DFT results

Compound  Symmetry  System  Theory  Remark  Result  experiment
Pb5C2Ge3  Cm  -  r2SCAN+rVV10  -  volume 25.6 Å³ per atom  -
orthorhombic zirconium vanadium nitride (Zr₂VN)  Immm, orthorhombic  -  r2SCAN meta-GGA  -  resistivity at 300 K 61.6 μΩ cm  -
hexagonal chromium(II) sulfide (CrS)  P6₃/mmc, hexagonal  -  r2SCAN meta-GGA  not the ground state  volume 16.7 Å³ per atom  volume = 14.81 Å³/atom (diffraction)
CuAu-ordered In₀.₅Ga₀.₅Sb  -  -  PET-OMAD-S (machine-learned potential)  -  mean lattice thermal conductivity at 300 K 10.76 W/(m K); lattice thermal conductivity across the c axis at 300 K 11.08 W/(m K); lattice thermal conductivity along the c axis at 300 K 10.12 W/(m K); mean lattice thermal conductivity at 300 K with a single isotope of each element 10.84 W/(m K)  In0.5Ga0.5Sb (alloy, F-43m): thermal conductivity = 0.053 W/(cm K) (polycrystal, 300 K)
Cd2Zn2S3Se  Cmm2  +3.6% uniaxial strain along [010]  r2SCAN+D3(BJ)  -  theoretical smallest direct gap 1.602 eV  -
cubic barium zirconium lead oxide (Ba₄Zr₃PbO₁₂)  Im3̄m, cubic  uniaxial strain ∥ [111]: -0.8%  HSE06 hybrid DFT  -  theoretical band gap 4.02 eV  -
orthorhombic cobalt monoboride (CoB)  Pnma, orthorhombic  -  MACE-MPA-0 (machine-learned potential)  without LO-TO splitting  top optical phonon 658 cm⁻¹  -
orthorhombic intermetallic LaAg₂Pt₃  Cmmm, orthorhombic  same cell size and shape as LaRh₂Pt₃  DFT (PBEsol)  -  density of states within about 0.2 eV of the Fermi level 0.456 states/eV per atom; Drude plasma energy (mean over directions) 4.851 eV; resistivity times mean free path, ρλ (mean over directions) 13.43 10⁻¹⁶ Ω m²  -
monoclinic niobium titanium silicide (NbTiSi₄)  C2/m, monoclinic  -  DFT (PBEsol)  -  density of states within about 0.2 eV of the Fermi level 0.526 states/eV per atom; Drude plasma energy (mean over directions) 5.187 eV; resistivity times mean free path, ρλ (mean over directions) 10.78 10⁻¹⁶ Ω m²  -
tetragonal AgGa₃As₂Te₂  P4̄m2, tetragonal  -  HSE06 hybrid DFT  -  theoretical smallest direct gap 0.674 eV  -
hexagonal hafnium zirconium molybdenum nitride (HfZr₂MoN₄)  P6̄m2, hexagonal  -  r2SCAN meta-GGA  -  resistivity at 300 K 127.3 μΩ cm  -
tetragonal intermetallic LaAg₄Al₂  I4/mmm, tetragonal  -  DFT (PBEsol)  without LO-TO splitting  top optical phonon 354 cm⁻¹  -
CaYCuSi  F-43m  -  HSE06 hybrid DFT  -  bulk modulus 62 GPa  -
rhombohedral copper lutetium sulfide (CuLuS₂)  R3̄m, rhombohedral  -  r2SCAN meta-GGA  -  energy of formation -1.41 eV per atom  -
orthorhombic intermetallic Ti₃Ag₅  Amm2, orthorhombic  -  r2SCAN meta-GGA  -  density of states within about 0.4 eV of the Fermi level 0.702 states/eV per atom; spin polarisation near the Fermi level 10.24 %; highest zone-centre vibration of the computed cell 214.6 cm⁻¹; largest spin moment on one atom 1.247 μB; energy of mixing from Ti and Ag in the P63/mmc structure 95.60 meV/atom  -
tetragonal intermetallic Sc₃ZnAl₂  P4/mmm, tetragonal  -1.5% (110) biaxial strain  r2SCAN meta-GGA  -  lattice constant a 3.298 Å; lattice constant c 10.22 Å; density 3.798 g/cm³; mean distance to the nearest neighbour 2.856 Å; shortest distance from Zn to its first shell of neighbours 2.823 Å; longest distance from Zn to its first shell of neighbours 2.864 Å  -